DFT results

Pt4UB (P6/mmm), +0.5% biaxial strain in the (11-20) plane by GGA-PBEsol → unit-cell parameter a 5.365 Å, c 7.695 Å, crystal density 17.91 g cm⁻³, average nearest-neighbour interatomic distance 2.436 Å, shortest center-to-vertex distance in the Pt coordination polyhedron 2.194 Å, largest Pt–ligand distance in the first coordination shell 3.109 Å
Co2AuSn (P4/mmm), -1% biaxial strain in the (100) plane by LDA → total magnetic moment per atom 0.3 μB/atom
CoFe3Ir4Sr8 (R3m), on the lattice of Sr8Ir4CoPt3 by LDA → density of states within about 0.4 eV of the Fermi energy 0.971 states/eV per atom, spin polarisation near the Fermi level -44.93 %, max. atomic spin moment ms 2.343 Bohr magnetons
PbSrO3 (I4/mcm) by SevenNet-0 (machine-learned potential) → lowest optical-branch frequency at the BZ center (negative for an imaginary mode) -124.4 cm-1
Rh3Mn2Ge (P-3m1), at 9 GPa by rVV10 → total magnetic moment per atom 1.5 μB/atom
Mg3Hg2SSe4 (R3m) by GGA-PBEsol → average volume per atom 27 Å^3/atom
Co4Al3Ni3 (P3m1) by PET-OMat-S (machine-learned potential) → elastic constant C44 60.55 GPa, νH 0.316, longitudinal sound velocity vl (polycrystalline) 5.872 km/s, transverse acoustic velocity vT in polycrystalline form 3.048 km/s, Debye temperature from elastic constants 445.2 K
tetragonal PtS, +0.75% biaxial strain in the (001) plane by r²SCAN → theoretical minimum direct band gap 0.707 eV; vs measured: unstrained PtS (P42/mmc): optical gap = 0.8 eV (300 K, direct)
Sr4Pd8Bi3Sb (Fmm2), -3% biaxial strain in the (010) plane by PET-OMAD-S (machine-learned potential) → average volume per atom 23 Å^3/atom
HfPd2NiGe2 (P-4m2) by r²SCAN → density of states within about 0.2 eV of the Fermi energy 0.627 states/eV per atom
C16H12O2S9 (P-1) by rVV10 → average volume per atom 13 Å^3/atom; vs measured: volume = 12.78 Å³/atom (150 K, diffraction)
C8H4As2 (P21/c), at 2 GPa by rVV10 (remark: without LO-TO splitting) → highest phonon wavenumber at q = 0 (without LO–TO splitting) 3107 cm-1
monoclinic Cu2GeS3, -2% biaxial strain in the (100) plane by r²SCAN → average volume per atom 18 Å^3/atom
GaSF (Amm2) by rev-vdW-DF2 → average volume per atom 19 Å^3/atom
IrCoTa (Pmma) by MACE-MPA-0 (machine-learned potential) → average volume per atom 14 Å^3/atom
VTiHfSe6 (Cm), +3% uniaxial strain along [010], other dimensions held by r2SCAN+D3(BJ) → density of states within about 0.2 eV of the Fermi energy 0.367 states/eV per atom, spin polarisation near the Fermi level 60.32 %, max. atomic spin moment ms 1.489 Bohr magnetons, energy relative to the unstrained structure 6.019 meV per atom, uniaxial normal stress (compression negative) 2.835 GPa